Computed values

| Formula | Space group | Case | Method | Remark | Result | observed |
|---|---|---|---|---|---|---|
| ordered InCl0.5Br0.5 | - | 2D slab, biaxially strained in plane by +1% | HSE06@PBE | doubtful | electron affinity 2.38 eV | - |
| RuFe3Si4 | R3 | under biaxial strain of +0.5% in the (0001) plane | DFT (PBEsol) | - | lattice constant a 6.369 Å; lattice constant c 7.762 Å; density 6.960 g/cm³; mean distance to the nearest neighbour 2.286 Å; shortest distance from Si to its first shell of neighbours 2.278 Å; longest distance from Si to its first shell of neighbours 2.874 Å | - |
| ordered Hf0.5Zr0.5O2 | P-4m2 | - | GW (G0W0@PBE) | - | computed smallest direct gap 5.985 eV | - |
| Sn3CuO4 | P4mm | - | DFT-LDA | - | density of states within about 0.2 eV of the Fermi level 0.347 states/eV per atom; largest spin moment on one atom 0.000 μB | - |
| zincblende cadmium selenide | F-43m | - | DFT (r2SCAN) | - | density 5.529 g/cm³; mean distance to the nearest neighbour 2.653 Å; lattice constant a 6.126 Å; mean distance from the Se site to its 4 nearest neighbours 2.653 Å | density 5.655 g/cm³ (zincblende, 300 K), a = 6.052 Å (zincblende, 300 K) |
| Mo4S3Se3Te2 | P3m1 | - | PET-OMat-S+D3(BJ) (machine-learned potential) | - | elastic constant C44 15.85 GPa; Poisson's ratio (Hill average) 0.247 | - |
| AgBi3 | Pm-3m | - | DFT (PBE) | - | lattice constant a 4.873 Å; density 10.54 g/cm³; mean distance to the nearest neighbour 3.446 Å | - |
| CdZn2SSe2 | Cm | -1% uniaxial strain along [100] | DFT (PBEsol) | - | energy relative to the unstrained cell 0.558 meV/atom; uniaxial stress, positive in tension -0.765 GPa | - |
| ordered Ga0.5Al0.5P | Cm | uniaxial strain ε = +1.2% along [010] | DFT (PBEsol) | - | volume 20.5 Å³/atom | - |
| LiFeS2O8 | C2/m | -0.75% biaxial strain in the (100) plane | DFT (PBEsol) | - | longest distance from S to its first shell of neighbours 1.507 Å; strain normal to the (100) plane 0.256 % | - |
| ordered ScGe0.5Si0.5 | Amm2 | under biaxial strain of -0.5% in the (001) plane | DFT (PBEsol) | - | longest distance from Sc to its first shell of neighbours 2.981 Å; strain normal to the (001) plane 0.152 % | - |
| AgO4I | I-42m | - | SCAN | - | computed smallest direct gap 0.885 eV | - |
| ordered In0.5Ga0.5N | Cm | - | HSE06@PBE | - | computed smallest direct gap 1.317 eV | In0.5Ga0.5N (alloy, wurtzite, P63mc): band gap 1.75 eV (film, 295 K, optical absorption) |
| Laves phase RbBi2 | - | - | r²SCAN+rVV10 | - | energy of formation -0.35 eV/atom | - |
| Na3Cr6O13 | C2/m | - | PBE+U | - | lattice constant a 14.64 Å; lattice constant b 3.824 Å; lattice constant c 9.266 Å; β of the conventional cell 100.4 ° | - |
| Sn3S2Se4 | P3m1 | - | hybrid DFT (HSE06) | - | computed band gap 1.23 eV | - |